{"compound": "thortveitite-type Mg2As2O7", "method": "HSE06@PBE", "computed maximum bandgap in the neighbourhood of the Fermi energy [eV]": 4.928, "computed energy gap between occupied and unoccupied states [eV]": 4.928}
{"compound": "Pb2TeS(11-20) surface", "space_group": "R-3m, #166", "system": "10.9 Å slab", "method": "optB88-vdW", "CBM depth below vacuum [eV]": 4.28}
{"compound": "4H-ZnS(10-10) surface", "system": "16.7 Å slab", "method": "PBE", "mean NN distance [Å]": 2.306, "extent of the slab's atomic coordinates along the surface normal [Å]": 15.96, "shortest interatomic distance [Å]": 2.183}
{"compound": "Cu5Zn2", "space_group": "R-3m, #166", "method": "PBE", "unit-cell parameter a [Å]": 2.623, "unit-cell edge length c [Å]": 44.39, "volumetric mass density [g cm⁻³]": 8.449, "mean NN distance [Å]": 2.587, "shortest interatomic distance [Å]": 2.560}
{"compound": "GeTi2O6(001) surface", "space_group": "C2, #5", "system": "17.8 Å slab", "method": "PBEsol", "mean NN distance [Å]": 1.749, "extent of the slab's atomic coordinates along the surface normal [Å]": 17.46, "shortest interatomic distance [Å]": 1.637}
{"compound": "α-PbO2-type GeO2(100) surface", "system": "8.8 Å slab", "experiment": "bulk GeO2 (rutile, P42/mnm): optical gap 5.35 eV (direct-allowed transition)", "method": "HSE06@PBE", "computed band-gap energy [eV]": 3.27}
{"compound": "SnSiO4", "space_group": "Cmmm", "system": "(010) surface, 9.7 Å film", "method": "MACE-MPA-0+D3(BJ) (machine-learned potential)", "surface formation energy [J m-2]": 1.57}
{"compound": "Ge4Si", "space_group": "C2/m, #12", "experiment": "Si0.2Ge0.8 (hexagonal (lonsdaleite, 2H) random alloy, P63/mmc): band gap 0.57 eV (nanostructure, 4 K, photoluminescence)", "method": "HSEsol", "computed Eg (direct) [eV]": 1.451}
{"compound": "SnGe2Si3C6", "space_group": "P-62m", "method": "LDA", "computed band-gap energy [eV]": 1.05}
{"compound": "Au2PbPSb", "space_group": "Amm2, #38", "method": "r²SCAN", "density of states within about 0.4 eV of the Fermi energy [states/eV per atom]": 0.347}
{"compound": "NbSSe", "space_group": "P-3m1, #164", "system": "2D form, 1-layer-thick film", "method": "PBE+D3(BJ)", "density of states within about 0.2 eV of the Fermi energy [states/eV per atom]": 0.907}
{"compound": "HfSnS4(110) surface", "space_group": "I4_1/a, #88", "system": "4.4 Å slab", "method": "PBE0@PBE", "computed band-gap energy [eV]": 2.92}
{"compound": "alpha-quartz SiO2(0001) surface", "system": "7.3 Å slab", "experiment": "SiO2 (phase not stated): electron affinity 0.9 eV", "method": "PBEsol", "CBM depth below vacuum [eV]": 4.92}
{"compound": "MgHg4Te5(100) surface", "space_group": "I-4m2, #119", "system": "9.2 Å slab", "method": "PBEsol", "surface formation energy [J m-2]": 0.21}
{"compound": "Ga3Al2P4As(010) surface", "space_group": "Cm, #8", "system": "3.9 Å slab", "method": "PBE", "CBM depth below vacuum [eV]": 3.61}
{"compound": "WSnO4(100) surface", "space_group": "Cmmm, #65", "system": "10.2 Å slab", "method": "PBEsol", "surface formation energy [J m-2]": 1.19}
{"compound": "WMoO6", "space_group": "Pmn21", "system": "sheet, 1 layer", "method": "vdW-DF2", "formation enthalpy [eV atom⁻¹]": -2.24}
{"compound": "WMoS4", "space_group": "C2/m", "method": "PBE+D3(BJ)", "unit-cell parameter a [Å]": 24.80, "lattice parameter b [Å]": 3.151, "unit-cell edge length c [Å]": 5.459, "volumetric mass density [g cm⁻³]": 6.514, "mean NN distance [Å]": 2.402, "conventional unit cell angle β [°]": 102.7}
{"compound": "MgCdZnTe3", "space_group": "P63mc", "system": "(10-10) surface, 7.7 Å film", "method": "LDA", "CBM depth below vacuum [eV]": 3.95}
{"compound": "SnGeSeTe", "space_group": "Pmc21", "method": "rev-vdW-DF2", "volume per atom [Å3/atom]": 28.1}
{"compound": "LiInAg6O4", "space_group": "R-3m", "method": "PBE", "C33 [GPa]": 62.83, "C44 [GPa]": 4.57, "highest Gamma-point phonon wavenumber of the calculated cell [cm⁻¹]": 560.0}
{"compound": "Ti2CN", "space_group": "R-3m", "system": "neutral Ti vacancy, 28-atom cell", "method": "PBEsol", "density of states within about 0.4 eV of the Fermi energy [states/eV per atom]": 0.222}
{"compound": "CoCu2(001) surface", "space_group": "I4/mmm, #139", "system": "16.5 Å slab", "method": "PBEsol", "mean NN distance [Å]": 2.449, "extent of the slab's atomic coordinates along the surface normal [Å]": 14.61, "shortest interatomic distance [Å]": 2.449}
{"compound": "Ga3AlN4(010) surface", "space_group": "Cm, #8", "system": "7.9 Å slab", "method": "LDA", "mean NN distance [Å]": 1.855, "extent of the slab's atomic coordinates along the surface normal [Å]": 6.341, "shortest interatomic distance [Å]": 1.773}
{"compound": "WMo2S3Se3", "space_group": "Cm, #8", "system": "2D form, number of layers: 2", "method": "optB88-vdW", "remark": "doubtful", "CBM depth below vacuum [eV]": 4.42}
{"compound": "Si3CGe2", "space_group": "P3m1", "system": "P substituting for Ge (site 1 of 2), 1 in 8", "method": "PET-MAD-S 1.6 (machine-learned potential)", "substitutional energy [eV]": -0.51}
{"compound": "β-Sn3N4(0001) surface", "system": "3.5 Å slab", "experiment": "Sn3N4 (Fd-3m): ionisation energy 5.9 eV (film)", "method": "PBE+D3(BJ)", "valence band maximum below the vacuum level [eV]": 5.94}
{"compound": "Sr2TiSnO6", "space_group": "Fm-3m, #225", "method": "PBEsol", "remark": "doubtful: it includes the strain energy of another functional's geometry", "energy relative to the composition-weighted average of SrTiO3 and SrSnO3 in their Pm-3m forms [meV per atom]": -2.596}
{"compound": "Sc3InO6", "space_group": "R3, #146", "system": "neutral V(In), 40-atom simulation cell", "method": "WC", "computed maximum bandgap in the neighbourhood of the Fermi energy [eV]": 3.315, "computed energy gap between occupied and unoccupied states [eV]": 0.269}
{"compound": "GeSb2Te4", "space_group": "R3m, #160", "system": "2D form, number of layers: 2", "method": "rev-vdW-DF2", "remark": "doubtful", "electron work function [eV]": 4.40}
{"compound": "B2NP(11-20) surface", "space_group": "R3m, #160", "system": "5.8 Å slab", "method": "LAK", "remark": "doubtful: it includes the strain energy of another functional's geometry", "surface formation energy [J m-2]": -0.19}
{"compound": "Ga2SeS", "space_group": "P3m1, #156", "system": "2D form, number of layers: 2", "method": "GLLB-SC", "directional harmonic mean hole mass ⟨1/mh*⟩⁻¹ [m_0]": 3.487}